Calculated properties

## ordered Hf0.5Zr0.5O2 (P2_1/m, #11), (001) in-plane biaxial strain of +1%
GGA-PBEsol results
volume: 11.1 Å³/atom

## lead zirconate titanate 50/50 (P4mm, #99), (100) in-plane biaxial strain of -3.6%
GGA-PBEsol results
volume: 12.8 Å³/atom

## RuCo3Si8 (Cmmm, #65), (001) in-plane biaxial strain of -2.25%
GGA-PBE results
density of states within about 0.4 eV of the Fermi level: 0.381 states/eV per atom

## KScSTe (R3m, #160), +1.5% axial strain in the [11-20] direction
GGA-PBE results
mean transverse strain: -0.367 %

## CrFe3 (P4/mmm, #123)
LAK results
remark: doubtful
net moment: 1.42 μB/atom

## HfMoN2 (P-3m1), +2% biaxial strain in the (11-20) plane
PW91 results
density of states within about 0.2 eV of the Fermi level: 0.283 states/eV per atom

## chalcopyrite silver aluminium telluride, (001) in-plane biaxial strain of +1.6%
GGA-PBE results
lattice constant a: 6.511 Å
lattice constant c: 11.99 Å
density: 5.098 g/cm³
mean distance to the nearest neighbour: 2.708 Å
shortest distance from Te to its first shell of neighbours: 2.667 Å
longest distance from Te to its first shell of neighbours: 2.831 Å
observed: unstrained AgAlTe2 (chalcopyrite, I-42d): a = 6.309, c = 11.85 Å (298 K)

## Zr4S7Se (R3m)
PBE0@PBE results
calculated smallest direct gap: 1.968 eV

## Al4TeSe2S (P3m1), -0.8% uniaxial strain along [1-100]
LDA results
mean electron mass: 0.45 m_e

## GaVSi2 (R3m, #160)
rev-vdW-DF2 results
density of states within about 0.2 eV of the Fermi level: 0.866 states/eV per atom
mean Fermi velocity: 4.206 10⁵ m/s

## Cd3TeS2 (Cmc2_1, #36)
PET-OMAD-S (machine-learned potential) results
volume: 27.5 Å³/atom

## Co2OS (P-4m2), spins ferromagnetic
r²SCAN results
net moment: 0.50 μB/atom

## rhombohedral antimony(III) selenide
optB88-vdW results
elastic constant C44: 24.76 GPa

## cubic lead titanium oxide
RPBE results
hole mass (harmonic mean over directions): 0.445 m_e

## GeSiCSn (Pmn2_1, #31)
GGA-PBEsol results
density of states within about 0.2 eV of the Fermi level: 0.277 states/eV per atom

## cubic BaZrO3 (Pm-3m)
r²SCAN results
calculated band gap: 3.71 eV
observed: band gap 5.0 eV (perovskite, powder, optical spectroscopy)

## PbCdTe2 (P3m1, #156)
rSCAN results
volume: 41.0 Å³/atom

## ordered In0.75Ga0.25Se (I-42m, #121)
PET-MAD-S 1.6 (machine-learned potential) results
lowest optical phonon at the zone centre (negative if imaginary): -35.79 cm⁻¹

## HgFe2As4O14 (P-1, #2)
PBE+U results
energy of formation: -1.58 eV/atom

## Cu6ZnGe (P-6m2, #187), -1% axial strain in the [0001] direction
PET-OMAD-S (machine-learned potential) results
volume: 11.9 Å³/atom

## MoSTe, sheet
LDA results
remark: doubtful
ionization energy: 5.74 eV

## LaYAl2O6 (R32, #155)
SevenNet-l3i5 (machine-learned potential) results
energy of formation: -3.29 eV/atom

## CrMnBi2 (Pnnm, #58)
GGA-PBEsol results
density: 10.13 g/cm³
mean distance to the nearest neighbour: 2.795 Å
lattice constant a: 5.725 Å
lattice constant b: 7.205 Å
lattice constant c: 4.172 Å
mean distance from the Bi site to its 6 nearest neighbours: 2.799 Å

## ordered Mo0.25W0.75S2 (R3m, #160), (0001) in-plane biaxial strain of -0.75%
GLLB-SC results
calculated smallest direct gap: 1.968 eV
observed: Mo0.25W0.75S2 (alloy, P63/mmc): band gap 2.27 eV (1 layer, 300 K, scanning tunnelling spectroscopy)